Computed values

crystal, space group, method, result, measured
thiospinel CuV₂S₄, -, MS2, net magnetization 0.3 μB/atom, -
triclinic CuWO₄, -, rev-vdW-DF2, B0 106 GPa, bulk modulus 139 GPa
tetragonal BaCuTeF, P4/nmm, vdW-DF-cx, calculated band-gap energy 0.9 eV, "band gap 2.3 eV (P4/nmm, 298 K, bulk)"
MoSi2-type OsAl₂, -, PBE0, E_f -0.8 eV atom⁻¹, -
B2 HfRu, -, OFR2, net magnetization 0.0 μB/atom, -
orthorhombic Sb2Se3, Pnma, r2SCAN+D3, E_f -0.3 eV atom⁻¹, "formation enthalpy -127.6 kJ/mol (orthorhombic, 298 K)"
zircon-type CeVO₄, -, RPBE, B0 80 GPa, "bulk modulus 125 GPa (zircon, powder, 300 K, high-pressure synchrotron XRD)"
tetragonal BaO2, I4/mmm, revPBE, high-frequency dielectric constant 3.44, -
1T-PtS₂, P-3m1, rev-vdW-DF2, atomic volume 18 A^3/atom, volume 18.26 Å³/atom (diffraction)
monoclinic Rb₃Ta₂AsS₁₁, Cc, B3LYP, unit-cell edge length a 14.996 Å; lattice parameter b 13.725 Å; lattice parameter c 10.118 Å; unit cell parameter beta 97.83 °, -
trigonal MnI₂, P-3m1, SCAN, unit-cell edge length a 4.142 Å; lattice parameter c 7.050 Å, "a = 4.16, c = 6.82 Å (CdI2 type)"
monoclinic Pb₃BiV₃O₁₂, Cc, r2SCAN+D3, calculated band-gap energy 2.9 eV, -